Computed values

stishovite (SiO2) (P42/mnm) by PET-OMat-S (machine-learned potential) → Hill-averaged shear modulus GH 195.9 GPa, aggregate Young's modulus Y (VRH) 471.7 GPa, second-order elastic constant C11 371.6 GPa, second-order elastic constant C12 166.8 GPa, second-order elastic constant C13 178.7 GPa, second-order elastic constant C33 687.7 GPa; vs observed: shear modulus = 220 GPa (stishovite, 298 K, Voigt-Reuss-Hill average), Young's modulus = 536.2 GPa (single crystal, Hill average of measured single-crystal constants), C11 = 453 GPa (stishovite (rutile structure), 298 K), C12 = 207 GPa (stishovite, Brillouin scattering), C13 = 192 GPa (single crystal, Brillouin scattering), C33 = 776 GPa (stishovite (rutile structure), 298 K)
Zn5S3Se2 (R3m) by DFT (PBEsol) → volume per atom 20.5 Å3/atom